Computed values

compound; space group; system; functional; remark; result; lab value
rhombohedral PdAu; R-3m, #166; +0.75% biaxial strain in the (0001) plane; PBEsol; -; "density of states within about 0.2 eV of the Fermi level 0.659 states/eV per atom; mean Fermi velocity 5.029 10⁵ m/s; energy relative to the unstrained cell 1.453 meV/atom; mean in-plane stress, positive in tension 1.937 GPa"; -
TaMoS4; -; two-dimensional (2D) nanosheet, +1.6% biaxial strain in its plane; PBEsol; -; work function 6.04 eV; -
open-framework Si (Si24); Cmcm; -; HSE06; -; theoretical smallest direct gap 1.163 eV; smallest direct gap = 1.39 eV (powder, optical absorption edge)
monoclinic TiHf2TaO8; P2, #3; -; PBE; doubtful: the average over energy may be far from the value at the Fermi level itself, and can even change the other way; "density of states within about 0.4 eV of the Fermi level 0.304 states/eV per atom; spin polarisation near the Fermi level 75.95 %"; -
Al2AsSb; R3m; -0.8% biaxial strain in the (0001) plane; PET-OMat-S+D3(BJ) (machine-learned potential); -; lowest optical phonon at the zone centre (negative if imaginary) 53.91 cm⁻¹; -
orthorhombic RbAlF4; Pmmn, #59; -; r2SCAN; -; energy relative to the P4/mbm structure -0.78 meV/atom; -
tetragonal ordered Cd0.2Mg0.8O; I-4m2, #119; -2.4% biaxial strain in the (001) plane, other dimensions held; PBEsol; without LO-TO splitting; highest zone-center phonon frequency 682 cm⁻¹; -
rhombohedral ordered Al0.4Ga0.6P; R3m, #160; -; GFN1-xTB (tight binding); -; volume 22.0 Å³ per atom; -